{"compound": "ordered Sc₀.₅Al₀.₅N", "space_group": "R3̄m, rhombohedral", "method": "HSE06 hybrid DFT", "calculated E_gap [eV]": 1.9}
{"compound": "AsClSe", "space_group": "P3m1, trigonal", "method": "r²SCAN0", "calculated E_gap [eV]": 2.4}
{"compound": "Lu₂P₄ScZr", "space_group": "P2/m, monoclinic", "method": "revTPSS", "calculated E_gap [eV]": 0.0}
{"compound": "Cd₃Ga₃S₂Sb₃Se", "space_group": "Cm, monoclinic", "method": "PBE0", "calculated E_gap [eV]": 1.6}
{"compound": "ordered Hf₀.₅Zr₀.₅Au₂CuZn₂", "space_group": "C2/m, monoclinic", "method": "DFT (PBEsol)", "calculated E_gap [eV]": 0.0}
{"compound": "In4SbPBi2", "space_group": "I-4", "method": "WC", "calculated E_gap [eV]": 0.0}
{"compound": "AgNi₂S₄V", "space_group": "P4̄2m, tetragonal", "method": "PBEsol+DMFT", "calculated E_gap [eV]": 0.0}
{"compound": "magnesium telluride (MgTe)", "space_group": "R3m, rhombohedral", "system": "under 0.5 GPa pressure", "method": "HSE06 hybrid DFT", "calculated E_gap [eV]": 3.3, "lab value": "MgTe (F-43m) at ambient pressure: band gap 3.5 eV (quoted in the Experimental column of Table 1)"}